V3O5 in Cmcm, no. 63 was studied in PBE, where its volume equals 11.2 Å³/atom. Experiment gives V3O5 (C2/c) a volume of 10.17 Å³/atom (diffraction).
SnZr2O2Se4 in R-3m, no. 166 was studied in r2SCAN+rVV10, where its total magnetic moment per atom equals 0.00 μB/atom.
Within HSE06, LiSO3F in C2/m, no. 12 is found to have a calculated band gap Eg of 8.04 eV.
CsSH in Pnma was studied in r²SCAN, where its formation energy per atom equals -0.94 eV/atom. In experiments on CsSH (Pm-3m), the formation enthalpy is -263.2 kJ/mol.